r²SCAN gives ScGaInN3 (Pm) (remark: doubtful: it includes the strain energy of another functional's geometry) an E_form of -0.69 eV/atom.

PBEsol gives CoMnP (Pnma) (remark: doubtful: it includes the strain energy of another functional's geometry) an E_form of -0.68 eV/atom.

PBE predicts that KLaC2O6 (Pmn21) (remark: doubtful: it includes the strain energy of another functional's geometry) has an E_form of -2.19 eV/atom.

r2SCAN+rVV10 gives Ge7Si5 (C2) (remark: doubtful: it includes the strain energy of another functional's geometry) an E_form of 0.01 eV/atom.

PBE gives Mo3Fe2CoB3 (Amm2) (remark: doubtful: it includes the strain energy of another functional's geometry) an E_form of -0.38 eV/atom.

revPBE+D3(BJ) gives schafarzikite-type ZnSb2O4 an E_form of -1.18 eV/atom.

optB88-vdW predicts that a free-standing 2D crystal of TaSnS3Se (Pm) (1 layer) has an E_form of -0.72 eV/atom.

PET-MAD-S 1.6 (machine-learned potential) predicts that B31 RhGe has an E_form of -0.57 eV/atom. Experimentally, it has a formation enthalpy of -110 kJ/mol (by direct synthesis calorimetry).

PBE gives AuCu2Sn3 (Cm) an E_form of -0.07 eV/atom.

PBE gives Ta2NbVN4 (Amm2) an E_form of -1.14 eV/atom.

LDA predicts that Hf2ZrS6 (C2/m) (remark: doubtful: it includes the strain energy of another functional's geometry) has an E_form of -1.78 eV/atom.

PBE gives BP (R-3m) an E_form of -0.33 eV/atom. When BP (F-43m) is measured, the formation enthalpy is -115 kJ/mol (give or take 0.024, from β-rhombohedral boron and white phosphorus, at 298 K, by fluorine combustion calorimetry).